With PBE, we obtain for a (110)-oriented film of ordered CoGa$_{0.5}$Al$_{0.5}$ (thickness ≈ 8 Å, Zn substituted for the outermost Al) a work function φ of 4.77 eV.
With PBEsol, we obtain for the (001) surface of Ta2NbC3 (I4/mmm) (20.2 Å film) a work function φ of 3.76 eV.
With r²SCAN+D3(BJ), we obtain for a (10$\bar{1}$0) slab of silver subfluoride (Ag$_2$F) (slab thickness = 12.7 Å) a work function φ of 5.07 eV.
With PBE, we obtain for a (0001)-oriented film of InTi$_3$ (thickness ≈ 7 Å, Ga substituted for the outermost In) a work function φ of 4.22 eV.
With PBE, we obtain for a (110)-oriented CrB-type NiZr surface (slab thickness = 9.3 Å) a work function φ of 2.96 eV.
Calculations on the (311) surface of Mg (Fm-3m) (9.5 Å film) with r²SCAN+D4 yield a work function φ of 3.73 eV. As measured, Mg (P63/mmc) has a work function of 3.68 eV (polycrystal, photoelectric).
With PBEsol, we obtain for a (100)-oriented tetragonal PdHf$_2$ surface (I4/mmm, No. 139) (slab thickness = 6.5 Å) a work function φ of 3.54 eV.
Calculations on a (11$\bar{2}$0)-oriented film of titanium (≈7-Å-thick layer) with PBEsol yield a work function φ of 3.25 eV.
With PBE, we obtain for a 2D sheet of ordered MoS0.25Se0.25Te1.5 (remark: doubtful) a work function φ of 4.71 eV.
Calculations on the (110) surface of Co (Fm-3m) (7.5 Å film) with r²SCAN+rVV10 yield a work function φ of 4.64 eV. As measured, Co (fcc, Fm-3m) has a work function of 5 eV.
With r2SCAN, we obtain for a (110)-oriented tetragonal Ni$_2$LaSiGe surface (I4mm, No. 107) (slab thickness = 8.2 Å) a work function φ of 3.83 eV.
Calculations on a (001)-oriented monoclinic Sn$_2$Ni$_3$Sb$_2$ surface (C2/m, No. 12) (slab thickness = 5.1 Å) with PBEsol yield a work function φ of 4.34 eV.
With PBE+D3(BJ), we obtain for a free-standing 2D crystal of monoclinic MoSnS$_4$ (Cm, No. 8) (1-layer slab) a work function φ of 5.92 eV.
Calculations on a (101)-oriented tetragonal AuNa$_2$ surface (I4/mcm, No. 140) (slab thickness = 11.2 Å) with PBE yield a work function φ of 2.81 eV.
With PBEsol, we obtain for a (11$\bar{2}$0)-oriented hexagonal NbSiC$_2$ surface (P6$_3$mc, No. 186) (slab thickness = 4.8 Å) a work function φ of 4.09 eV.
With LDA, we obtain for a free-standing 2D crystal of rhombohedral carbon (R$\bar{3}$m, No. 166) (2-layer) (remark: doubtful) a work function φ of 4.50 eV. In the lab, C (graphene, P63/mmc) shows a work function of 4.6 eV (monolayer).